## KNbO3 (space group Amm2), -2.25% biaxial strain in the (100) plane, other dimensions held
DFT (PBEsol) results
calculated Eg (direct): 2.394 eV

## Heusler ZrCu2Al
DFT (PBE) results
average volume per atom: 15.3 Å^3/atom

## ZrCuHg2 (space group F-43m), +1% biaxial strain in the (001) plane
DFT (PBE) results
average volume per atom: 19.3 Å^3/atom
observed: unstrained ZrCuHg2 (F-43m): volume = 21.07 Å³/atom (diffraction)

## orthorhombic MnFePtNi (space group Pmmm, no. 47), +1.5% biaxial strain in the (010) plane
DFT (PBEsol) results
remark: not the ground state
distance from Pt to its farthest first-shell neighbor: 2.618 Å
strain perpendicular to the (010) plane: -1.668 %

## trigonal WMo2 (space group P-3m1, no. 164), +1% biaxial strain in the (0001) plane
PET-MAD-S 1.6 (machine-learned potential) results
average volume per atom: 16.1 Å^3/atom

## L10 CoPt (space group P4/mmm, no. 123)
DFT (PBEsol) results
DOS within ~0.2 eV of EF: 1.101 states/eV per atom
spin polarization near EF: -62.48 %
maximum spin magnetic moment on a single atom: 1.842 μB
observed: ordered moment = 1.7 μB (for Co, on a powder)

## cubic PtPdSi (space group F-43m, no. 216), -1.5% biaxial strain in the (001) plane
DFT (PBEsol) results
average volume per atom: 15.1 Å^3/atom

## monoclinic Li6SiWO8 (space group Pm, no. 6)
DFT (PBE) results
remark: doubtful
hole effective mass (harmonic mean over directions): 6.364 m0

## tetragonal HfSiO4 (space group I41md, no. 109), on the lattice of HfTiO4
hybrid DFT (HSE06) results
calculated Eg (direct): 4.440 eV

## rhombohedral BiSc2AlO6 (space group R3, no. 146)
DFT (r2SCAN) results
hole effective mass (harmonic mean over directions): 3.670 m0

## CaCdSn2 (space group P4/mmm), -1.2% biaxial strain in the (001) plane
PET-OMat-S (machine-learned potential) results
strain-induced change in total energy: 2.158 meV per atom
mean in-plane stress (negative in compression): -1.118 GPa

## tetragonal Al4AsPN2 (space group P-42m, no. 111)
DFT (PBEsol) results
DOS within ~0.2 eV of EF: 0.163 states/eV per atom
Voigt–Reuss–Hill shear modulus: 47.35 GPa
VRH Young's modulus: 125.4 GPa
elastic stiffness coefficient c11: 183.6 GPa
elastic stiffness coefficient c12: 74.21 GPa
elastic stiffness coefficient c13: 99.48 GPa

## InGaN2 (space group R-3m), on the lattice of InAlN2
PET-OMat-S (machine-learned potential) results
remark: without LO-TO splitting
ω_max(Γ): 585 cm⁻¹

## monoclinic RuNiGe2 (space group P21, no. 4)
DFT (PBE) results
min. Ru–1NN distance: 2.459 Å
distance from Ru to its farthest first-shell neighbor: 3.041 Å

## BaSrIrO4 (space group I4mm), +2.4% biaxial strain in the (001) plane, other dimensions held
DFT (PBEsol) results
DOS within ~0.2 eV of EF: 0.579 states/eV per atom
strain-induced change in total energy: 17.52 meV per atom
mean in-plane stress (negative in compression): 7.662 GPa

## orthorhombic Ag3Sb (space group Pmmn, no. 59)
AM05 results
DOS within ~0.2 eV of EF: 0.229 states/eV per atom

## Sb2O2ClBr, 2D slab, +4.8% uniaxial strain in its plane, at right angles to a shortest lattice vector
HSE06@PBE results
electron affinity χ: 4.41 eV

## orthorhombic Ta3CN2 (space group Amm2, no. 38)
r2SCAN+rVV10 results
remark: doubtful: it includes the strain energy of another functional's geometry
ΔEf: -1.10 eV/atom

## monoclinic ordered In0.4Al0.6As (space group C2, no. 5)
PET-MAD-S 1.6 (machine-learned potential) results
average volume per atom: 24.9 Å^3/atom

## HfSTe, 2D slab, +1.5% biaxial strain in its plane
PET-MAD-S 1.6+D3(BJ) (machine-learned potential) results
lowest Γ-point phonon frequency excluding acoustic modes (imaginary reported as negative): 67.52 cm⁻¹

## monoclinic Nb2CoAlS2 (space group Pm, no. 6), -1% uniaxial strain along [100]
DFT-LDA results
calculated bandgap energy: 0.00 eV

## monoclinic ordered Ge0.75Sn0.25 (space group P21/m, no. 11), +1.6% biaxial strain in the (001) plane
GFN1-xTB (tight binding) results
strain-induced change in total energy: 4.207 meV per atom
mean in-plane stress (negative in compression): 1.603 GPa

## cubic ErHF (space group F-43m, no. 216), at 12 GPa
DFT (PBE) results
average volume per atom: 12.1 Å^3/atom

## trigonal Cu3In2GaO6 (space group P-3m1, no. 164)
PBEsol+U results
lowest Γ-point phonon frequency excluding acoustic modes (imaginary reported as negative): 25.87 cm⁻¹

## tetragonal Zr2Pd3AlCl2 (space group I-4m2, no. 119), at 2 GPa
DFT-LDA results
DOS within ~0.2 eV of EF: 0.554 states/eV per atom

## TiGaO3 (space group R3c)
hybrid DFT (HSE06) results
magnetic moment: 0.20 μB/atom

## B2 NiMn (space group Pm-3m)
PET-OMat-S (machine-learned potential) results
bulk elastic modulus: 163 GPa

## triclinic Na2H4NiSe2O10 (space group P-1, no. 2), +1% biaxial strain in the (100) plane
mBJ results
maximum spin magnetic moment on a single atom: 1.843 μB

## orthorhombic Cs2Tl2Br3Cl3 (space group Fmm2, no. 42), +1.6% uniaxial strain along [010], other dimensions held
DFT (PBEsol) results
remark: doubtful
hole effective mass (harmonic mean over directions): 0.532 m0

## tetragonal KScNb2O6 (space group P4/mmm, no. 123)
DFT (PBE) results
DOS within ~0.2 eV of EF: 0.510 states/eV per atom

## orthorhombic Cd2ReC2 (space group Imm2, no. 44)
WC results
DOS within ~0.2 eV of EF: 0.388 states/eV per atom

## tetragonal HfNb4N5 (space group I4/mmm, no. 139), +1.5% uniaxial strain along [001]
DFT-LDA results
DOS within ~0.2 eV of EF: 0.366 states/eV per atom